Simulation summary

Within rMS-RPBEl, Cu3AsSe4 (P-43m) is found to have a volume of 22 Å³ per atom. AsPS<sub>4</sub>Y<sub>6</sub> (C2/m) was studied in optPBE-vdW, where its volume equals 22 Å³ per atom. CHfN<sub>3</sub>Zr<sub>3</sub> (I4mm) was studied in MACE-MPA-0 (machine-learned potential), where its volume equals 12 Å³ per atom. AuCaCu<sub>2</sub>Y<sub>2</sub> (I4mm) was studied in r²SCAN+D3(BJ)-ATM, where its volume equals 22 Å³ per atom. Within PBEsol, BiS<sub>2</sub>Sc (C2/c) is found to have a volume of 24 Å³ per atom. Pb<sub>2</sub>SSe (I4<sub>1</sub>/amd) (at 2 GPa) was studied in r²SCAN, where its volume equals 27 Å³ per atom. Within AM05, Ba<sub>2</sub>OSb<sub>2</sub>Zn<sub>2</sub> (P6<sub>3</sub>/mmc) is found to have a volume of 26 Å³ per atom. Cs2NaAlBr6 (Fm-3m) was studied in r²SCAN+D3(BJ), where its volume equals 32 Å³ per atom. Within MACE-MPA-0 (machine-learned potential), CsK<sub>3</sub>S<sub>2</sub> (P-4m2) is found to have a volume of 38 Å³ per atom. CdF<sub>2</sub>H<sub>2</sub>O<sub>2</sub>Sr (Pm) was studied in PBEsol, where its volume equals 13 Å³ per atom. CuInY<sub>2</sub> (Fm-3m) was studied in HISS, where its volume equals 24 Å³ per atom. HfO<sub>6</sub>Pb<sub>2</sub>Ti (Imm2) was studied in PBEsol, where its volume equals 14 Å³ per atom. As measured, unstrained O2Zr (P42/nmc) has a volume of 11.13 Å³/atom (diffraction). tetragonal O<sub>2</sub>Zr (-2% equibiaxial strain in (100)) was studied in PET-MAD-S 1.6 (machine-learned potential), where its volume equals 11 Å³ per atom. Within HSE06, Mn<sub>2</sub>S<sub>3</sub>Sn<sub>2</sub>Te (Pm) is found to have a volume of 27 Å³ per atom. When InS (Pnnm) is measured, the volume is 23.29 Å³/atom (diffraction). InS (R-3m) was studied in rev-vdW-DF2, where its volume equals 27 Å³ per atom. Ga<sub>2</sub>PoS<sub>4</sub> (I4/m) (+1.2% equibiaxial strain in (001)) was studied in PBEsol, where its volume equals 24 Å³ per atom. Be<sub>2</sub>MgTe<sub>5</sub>Zn<sub>2</sub> (R3m) was studied in PET-OMAD-S (machine-learned potential), where its volume equals 27 Å³ per atom. NaCl-type CHf (+3% equibiaxial strain in (111)) was studied in HSE06, where its volume equals 13 Å³ per atom. Rb4HCl2Br (P2/m) (+0.5% uniaxial strain along [100]) was studied in r²SCAN, where its volume equals 36 Å³ per atom. Within PET-OMAD-S (machine-learned potential), Al<sub>6</sub>CoIr<sub>2</sub>Ti<sub>3</sub> (Cmmm) (at 15 GPa) is found to have a volume of 13 Å³ per atom. As measured, MnZn (Pm-3m) has a volume of 14.47 Å³/atom (diffraction). B2 MnZn was studied in PBEsol, where its volume equals 13 Å³ per atom. τ-AlMn (P4/mmm) (-1.6% equibiaxial strain in (110)) was studied in HSE06 (remark: doubtful), where its volume equals 15 Å³ per atom. CdI2-type HfSe<sub>2</sub> (-1% [11-20] uniaxial strain) was studied in r²SCAN+rVV10, where its volume equals 25 Å³ per atom. TiZrSb (I4/mmm) was studied in r²SCAN, where its volume equals 21 Å³ per atom. Al<sub>6</sub>AsBP<sub>6</sub> (R3m) was studied in GFN1-xTB (tight binding), where its volume equals 20 Å³ per atom. Within PBEsol, Ba<sub>2</sub>BiCd<sub>6</sub>Sb (Amm2) is found to have a volume of 29 Å³ per atom. As measured, GaInO3 (P63/mmc) has a volume of 11.42 Å³/atom (diffraction). Within PET-OMat-S (machine-learned potential), GaInO<sub>3</sub> II is found to have a volume of 12 Å³ per atom. Au3Ag (Pmm2) was studied in r²SCAN, where its volume equals 18 Å³ per atom. Within HSE06, AsCa<sub>3</sub>ClMgSe<sub>2</sub> (Immm) is found to have a volume of 25 Å³ per atom. I<sub>2</sub>Rb (I4/mmm) was studied in HSE06, where its volume equals 55 Å³ per atom. Within r²SCAN, Na2AgTlBr5Cl (P1) is found to have a volume of 29 Å³ per atom. Within PBEsol, Nb<sub>3</sub>O<sub>10</sub>V (P1) is found to have a volume of 21 Å³ per atom.